DFT results

| compound | space group | case | experimental value | method | remark | result |
|---|---|---|---|---|---|---|
| Y3TaO7 | Cmcm | -2% biaxial strain in the (001) plane | unstrained Y3TaO7 (C2221): volume 13.17 Å³/atom (diffraction) | PET-OMat-S (machine-learned potential) | - | V/N 13.1 Å3/atom |
| GeVCSn | R3m | at 4 GPa | - | rev-vdW-DF2 | - | mean magnitude of the group velocity on the Fermi surface 5.140 10⁵ m/s |
| GaInAl2O6 | P-6m2 | - | - | GGA-PBE | - | V/N 11.3 Å3/atom |
| Ba2YTaF12 | C222 | +2% uniaxial strain along [010] | - | GGA-PBEsol | - | strain energy E_s 0.700 meV atom⁻¹; uniaxial stress (+ tensile, − compressive) 0.738 GPa |
| Ti2WHfSi4 | Pm | - | - | LAK | doubtful: it includes the strain energy of another functional's geometry | formation energy from the elements -0.50 eV per atom |
| LaCa2CP | P4mm | +1.5% equibiaxial strain in (001) | - | r²SCAN | - | strain perpendicular to the (001) plane -1.693 % |
| SnPbLa2O6 | P4/mmm | - | - | r²SCAN | - | a-axis length 4.251 Å; length of lattice vector c 8.493 Å; crystallographic density D_x 7.569 g/cc; average nearest-neighbour interatomic distance 2.257 Å |
| Mn3S2Se | I-4m2 | - | - | DFT-LDA | not the ground state | maximum site-projected spin moment 4.811 μB |
| ordered Sc0.6In0.4N | I4/mmm | - | - | GGA-PBE | doubtful | average high-frequency dielectric constant 10.25; directionally averaged long-wavelength refractive index 3.202 |
| ZrBr2 | - | sheet | - | DFT-LDA | - | harmonic mean of the directional hole effective masses 0.957 m_e |
| CoFe3B2 | Fmm2 | +2.4% [010] uniaxial strain | - | PBE+rVV10L | - | magnetization M 1.10 μB per atom |
| NbAs | I41md | +3% [100] uniaxial strain | - | GGA-PBE | - | minimum optical phonon frequency ω_min at the Γ point (imaginary modes negative) 141.6 cm⁻¹ |
| Hf3PbBa2O9 | P4/mmm | - | - | GGA-PBE | - | formation energy from the elements -3.11 eV per atom |
| AlInO3 | R32 | - | - | WC | doubtful: it includes the strain energy of another functional's geometry | formation energy from the elements -2.27 eV per atom |
| ordered Sn0.5Ge0.5O2 | - | nanosheet, -1.6% uniaxial strain along the shortest lattice vector | - | HSE | - | electron affinity (EA) 4.99 eV |
| ScInCu2O4 | P-3m1 | - | - | PBE+U+D3(BJ) | - | Hill-averaged shear modulus G_H 36.57 GPa; Young's modulus (Voigt–Reuss–Hill average) 100.2 GPa; second-order elastic constant C11 189.9 GPa; second-order elastic constant C12 69.01 GPa; second-order elastic constant C13 87.96 GPa |